DFT results

compound, space group, case, method, remark, result, measured
h-boron nitride, P63/mmc, +3% shear strain between [11-20] and [1-100], rVV10, without LO-TO splitting, maximum zone-center phonon frequency (no LO-TO splitting) 1341 cm⁻¹, "unstrained BN (hexagonal, AA' stacking, P63/mmc): highest zone-centre phonon 1367 cm⁻¹ (infrared spectroscopy)"
orthorhombic HgZnAu2Cs2Te4, C222, -, PBEsol, -, formation energy from the elements -0.48 eV/atom, -
orthorhombic Zn2MgSeTe2, Imm2, +2.25% shear strain between [100] and [010], PBEsol, -, ε(0) 10.0, -
rhombohedral Bi2Sr3O4Te2, R-3m, -, HSE06+D3(BJ), -, frequency of the lowest Γ-point optical mode (negative values denote imaginary frequencies) 20.29 cm⁻¹, -
Co4GeSi, P4/mmm, on the lattice of Pt4GeSi, MS0, -, total magnetic moment per atom 0.89 μ_B/atom, -
cubic Ru3ScC, Pm-3m, -, optB86b-vdW, without LO-TO splitting, maximum zone-center phonon frequency (no LO-TO splitting) 551 cm⁻¹, -
Ca2CuIn, P4/mmm, -, rev-vdW-DF2, doubtful, ⟨v_F⟩ 4.635 10⁵ m/s, -
tetragonal GaAg2BSe4, I-4, -, PET-OMAD-S (machine-learned potential), -, modulus of rigidity (Hill average) 17.22 GPa; Hill-averaged Young's modulus 47.59 GPa; stiffness matrix element C11 91.77 GPa; stiffness matrix element C12 59.77 GPa; stiffness matrix element C13 57.48 GPa; stiffness matrix element C33 75.52 GPa, -